Computed values

formula, space group, case, theory, result, experiment
Nb3Co3Al2, R32, -, PBEsol, "near-Fermi-level density of states (DOS, window half-width ≈ 0.2 eV) 0.804 states/eV per atom", -
Lu4ScGa5, "P4/mmm, No. 123", -, PET-OMat-S (machine-learned potential), C44 53.91 GPa; polycrystalline Poisson's ratio ν (Hill average) 0.350, -
cubic TiH2, -, -1% uniaxial strain along [110], r²SCAN, calculated bandgap energy 0.00 eV, "unstrained TiH2 (Fm-3m): band gap = 0 eV (metallic, no gap)"
Lu9Al3SO2, P-3m1, -, PBEsol, cell volume per atom 20.3 Å^3/atom, -